Simulation summary

Measurements on unstrained ScVO4 (I41/amd) find an optical gap of 3.49 eV (77 K, lowest band of the luminescence excitation spectrum). We ran HSE06 on scheelite-type ScVO₄ (space group I4₁/a, no. 88) (under biaxial strain of +2% in the (110) plane, other dimensions fixed) and found that its calculated direct band gap is 3.912 eV.
When In₃P₂Sb (space group Imm2, no. 44) (constrained to the In₃P₂As lattice) is calculated with HSE06, the calculated direct band gap is 1.002 eV.
When In₃Al₂As₅ (space group R3m, no. 160) ([0001] axis strained uniaxially by +4.5%) is calculated with GW (G0W0@r2SCAN), the calculated direct band gap is 0.632 eV.
When InGa₂Al₃As₄Sb₂ (space group Cm, no. 8) is calculated with HSE06, the calculated direct band gap is 0.827 eV.
When YAl₃N₄ (space group Pmm2, no. 25) is calculated with TPSSh, the calculated direct band gap is 3.192 eV.
We ran HISS on CdZnSn₂O₆ (space group R3, no. 146) and found that its calculated direct band gap is 4.344 eV.
In experiments on unstrained Bi2Te3 (R-3m), the smallest direct gap is 0.18 eV. We ran rVV10 on rhombohedral Bi2Te3 (space group R-3m) (-1.2% uniaxial strain along [1-100]) and found that its calculated direct band gap is 0.250 eV.
When PbTiS₃ (space group P4mm, no. 99) is calculated with DD-RSH-CAM, the calculated direct band gap is 1.577 eV.